* Sn2ClF3 in P213: HSE06 hybrid DFT electronic permittivity 3.63, refractive index 1.91, birefringence 0.000, reflectance below the gap 0.097, electronic polarisability 13.4 Å³ per formula unit
* Li3Nb4O12 in P1: HSE06 hybrid DFT electronic permittivity 4.75, refractive index 2.18, birefringence 0.109, reflectance below the gap 0.138, electronic polarisability 28.6 Å³ per formula unit
* CaGe(SO4)3 in R3c: r2SCAN meta-GGA electronic permittivity 2.54, ionic permittivity 3.80, refractive index 1.59, birefringence 0.001, reflectance below the gap 0.053, electronic polarisability 18.5 Å³ per formula unit
* Y2Ti3O9 in Pnma: r2SCAN meta-GGA (remark: has imaginary modes) electronic permittivity 5.69, refractive index 2.39, birefringence 0.031, reflectance below the gap 0.167, electronic polarisability 23.9 Å³ per formula unit, highest polar longitudinal frequency 862 cm-1
* Bi2Ga4O9 in Pbam: r2SCAN meta-GGA (remark: has imaginary modes) electronic permittivity 4.30, refractive index 2.07, birefringence 0.059, reflectance below the gap 0.122, electronic polarisability 24.4 Å³ per formula unit, highest polar longitudinal frequency 876 cm-1; vs lab value: refractive index = 2.113 (at 580 nm, middle principal value, prism method)
* Ba3OSe2 in C2/c: r²SCAN and r²SCAN+rVV10 electronic permittivity 4.48, ionic permittivity 9.70, refractive index 2.12, birefringence 0.032, reflectance below the gap 0.128, electronic polarisability 25.0 Å³ per formula unit
* HgP2 in Pna21: HSE06 hybrid DFT electronic permittivity 10.3, refractive index 3.22, birefringence 0.027, reflectance below the gap 0.276, electronic polarisability 12.5 Å³ per formula unit
* PbTiO3 in R-3c: HSE06 hybrid DFT electronic permittivity 6.83, refractive index 2.61, birefringence 0.006, reflectance below the gap 0.199, electronic polarisability 9.60 Å³ per formula unit; vs lab value: PbTiO3 (P4mm): electronic permittivity = 7 (300 K), refractive index = 2.6977 (at 589 nm)
* Ag2PO3F in C2/c: r2SCAN meta-GGA electronic permittivity 3.34, ionic permittivity 5.06, refractive index 1.83, birefringence 0.062, reflectance below the gap 0.086, electronic polarisability 9.82 Å³ per formula unit
* Sr2ZnRuO6 in C2/m: HSE06 hybrid DFT electronic permittivity 6.43, refractive index 2.54, birefringence 0.233, reflectance below the gap 0.189, electronic polarisability 18.8 Å³ per formula unit
* C6H12MnN8O2 in C2/c: r²SCAN+rVV10 and HSE06 electronic permittivity 2.77, ionic permittivity 1.61, refractive index 1.67, birefringence 0.332, reflectance below the gap 0.062, electronic polarisability 24.3 Å³ per formula unit
* Sr3La(CN2)2F5 in Cm: HSE06 hybrid DFT electronic permittivity 2.97, refractive index 1.72, birefringence 0.199, reflectance below the gap 0.070, electronic polarisability 20.4 Å³ per formula unit